crystal & symmetry & case & method & cell volume per atom [Å³/atom] & observed \\
\hline
HfNi₅ & No. 65 & +3% (100) biaxial strain & DFT-HSE06 & 12.2 & - \\
TlCdRhCl₆ & No. 149 & -0.5% (101̄0) biaxial strain & DFT-PBEsol & 27.4 & - \\
Hf2AgNi3Al2 & P-4m2 & - & DFT-HSE06 & 14.9 & - \\
Al2P & C2/m & - & DFT-PBEsol & 16.5 & - \\
RbKS₅ & No. 8 & pressure: 3 GPa & MACE-MPA-0 (machine-learned potential) & 26.8 & - \\
Ni₃C & No. 167 & +2% (101̄0) biaxial strain & DFT-r2SCAN & 9.7 & - \\
Cu2InGaTe4 & I-42m & +0.5% biaxial strain in the (001) plane & DFT-HSE06 & 29.2 & - \\
Ti2Mo2S5Se3 & P3m1 & - & r2SCAN+D3(BJ) & 19.5 & - \\
wurtzite InAs & P63mc & +1% uniaxial strain along [11-20] & r2SCAN+D3(BJ)-ATM+SOC & 28.3 & unstrained InAs (F-43m): volume 27.79 Å³/atom (diffraction) \\
K₂CaCl₄ & No. 12 & +2% (010) biaxial strain & MACE-MPA-0 (machine-learned potential) & 30.7 & - \\
Ta8Hg & I4/mmm & - & r2SCAN+D3(BJ)-ATM+SOC & 18.0 & - \\
Mg₆SnS₈ & No. 225 & - & DFT-PBEsol & 18.7 & - \\